## Cl4GaLi (space group I-4), at 2 GPa
hybrid DFT (HSE06) results
unit-cell parameter a: 5.257 Å
crystallographic density D_x: 2.564 g cm⁻³

## Ca4HfO8Pt (space group P2/m)
DFT (r2SCAN) results
unit-cell parameter a: 5.728 Å
cell parameter along the b axis: 3.247 Å
lattice parameter c: 9.693 Å
crystallographic density D_x: 6.098 g cm⁻³
mean NN distance: 2.142 Å
angle β between the conventional lattice vectors a and c: 90.65 deg

## AuPd (space group R-3m)
DFT (r2SCAN) results
unit-cell parameter a: 2.850 Å
lattice parameter c: 13.86 Å
crystallographic density D_x: 15.50 g cm⁻³
mean NN distance: 2.836 Å

## La3S4 (space group I-43d)
DFT (PBEsol) results
unit-cell parameter a: 8.611 Å
crystallographic density D_x: 5.670 g cm⁻³
mean NN distance: 2.919 Å
measured: a = 8.72 Å, density = 5.44 g/cm³ (x-ray)

## MoRh2Ta (space group P4/mmm)
DFT (r2SCAN) results
unit-cell parameter a: 2.790 Å
lattice parameter c: 23.27 Å
crystallographic density D_x: 13.28 g cm⁻³
mean NN distance: 2.753 Å
shortest Ta nearest-neighbour distance: 2.781 Å
longest Ta bond length in the first coordination shell: 2.806 Å

## CuFSSr (space group P4/nmm), -1.2% uniaxial strain along [001]
hybrid DFT (HSE06) results
unit-cell parameter a: 3.972 Å
lattice parameter c: 8.584 Å
crystallographic density D_x: 4.959 g cm⁻³
mean NN distance: 2.442 Å
shortest Cu nearest-neighbour distance: 2.424 Å
longest Cu bond length in the first coordination shell: 2.424 Å
measured: unstrained CuFSSr (P4/nmm): a = 3.957, c = 8.66 Å (diffraction)

## C7H6ClNO4S (space group P-1), -1.5% uniaxial strain along [001]
rVV10 results
remark: doubtful: the cell may not be fully relaxed
unit-cell parameter a: 6.978 Å
cell parameter along the b axis: 8.125 Å
crystallographic density D_x: 1.820 g cm⁻³
strain averaged over the two transverse directions: 0.493 %
measured: C7H6ClNO4S (P-1): a = 6.975, b = 8.231, c = 8.789 Å (298 K, on the paper's own axes)

## Cu2EuSi2 (space group I4/mmm), at 16 GPa
DFT (PBEsol) results
unit-cell parameter a: 3.855 Å
lattice parameter c: 9.558 Å
crystallographic density D_x: 7.837 g cm⁻³
mean NN distance: 2.421 Å
shortest Cu nearest-neighbour distance: 2.298 Å
longest Cu bond length in the first coordination shell: 2.298 Å
measured: Cu2EuSi2 (ThCr2Si2 type, I4/mmm) at ambient pressure: a = 4.055, c = 9.918 Å (powder, 300 K, X-ray diffraction)

## ordered SnSe0.75Te0.25, 2D sheet
hybrid DFT (HSE06) results
unit-cell parameter a: 4.282 Å
cell parameter along the b axis: 9.080 Å
mean NN distance: 2.733 Å
z_max − z_min of the atomic positions: 2.966 Å
shortest Te nearest-neighbour distance: 2.906 Å
longest Te bond length in the first coordination shell: 3.399 Å

## C8H6N2S6 (space group P21/c), at 1 GPa
HSE06+D3 results
unit-cell parameter a: 3.986 Å
cell parameter along the b axis: 9.829 Å
lattice parameter c: 14.68 Å
crystallographic density D_x: 1.871 g cm⁻³
mean NN distance: 1.346 Å
shortest C nearest-neighbour distance: 1.085 Å
measured: C8H6N2S6 (P21/c): a = 4.046, b = 9.986, c = 14.858 Å (single crystal, 150 K, single-crystal X-ray diffraction, on the paper's own axes)

## SrCaNI (space group P63mc)
hybrid DFT (HSE06) results
unit-cell parameter a: 3.900 Å
lattice parameter c: 15.09 Å
crystallographic density D_x: 4.488 g cm⁻³
mean NN distance: 2.753 Å

## CoO3Sn (space group R-3)
hybrid DFT (HSE06) results
unit-cell parameter a: 5.294 Å
lattice parameter c: 14.09 Å
crystallographic density D_x: 6.575 g cm⁻³
mean NN distance: 2.036 Å
shortest Co nearest-neighbour distance: 2.061 Å
longest Co bond length in the first coordination shell: 2.242 Å